DFT results

Calculations on GaAl₂PSb₂ (Imm2, orthorhombic) with PET-MAD-S 1.6 (machine-learned potential) yield a compression modulus of 57 GPa. With DFT-HSE06, we obtain for CaAu₂Si₂ (I4/mmm, tetragonal) a computed band-gap energy of 0.00 eV. Calculations on Hf4PbGeAs6 (I-42m) with rev-vdW-DF2 yield a computed band-gap energy of 0.00 eV. Calculations on AgHg₂GaS₄ (I-42m, tetragonal) (biaxially strained by +1% in the (001) plane) with PET-OMat-S (machine-learned potential) yield an elastic strain energy of 0.736 meV/atom and a mean in-plane stress (negative in compression) of 0.484 GPa. Calculations on CuSiO3 (Pmma) (-0.5% biaxial strain in the (001) plane) with r2SCAN-L (remark: not the ground state) yield a computed band-gap energy of 0.89 eV. Experiment gives unstrained CuSiO3 (dehydrated dioptase, R-3) a band gap of 3.52 eV (powder, 300 K, UV-VIS reflectance). With DFT-HSE06, we obtain for NbAg4 (I4/m) (-3% biaxial strain in the (001) plane) a density of states within about 0.2 eV of the Fermi energy of 0.572 states/eV per atom, an elastic strain energy of 12.81 meV/atom and a mean in-plane stress (negative in compression) of -4.630 GPa. With DFT-r2SCAN, we obtain for MgTiRuIr (F-43m, cubic) an E_form of -0.65 eV/atom. Calculations on Cd3Hg3Se2S4 (Cm) with MS1 yield a me* of 0.05 m₀. With DFT-r2SCAN, we obtain for LaCoAs (I4₁md, tetragonal) a net magnetic moment μ of 0.34 μB per atom. With DFT-HSE06, we obtain for In₄BiN₃ (P-43m, cubic) (remark: doubtful: it includes the strain energy of another functional's geometry) an E_mix (ref. InN and InBi, both F-43m) of 430.1 meV/atom. With DD-PBE0, we obtain for NaLa2NbO6 (R3) a computed band-gap energy of 5.88 eV. Calculations on LiBeAs (P6₃mc, hexagonal) with BEEF-vdW (remark: without LO-TO splitting) yield a top zone-centre optical mode of 481 cm^-1.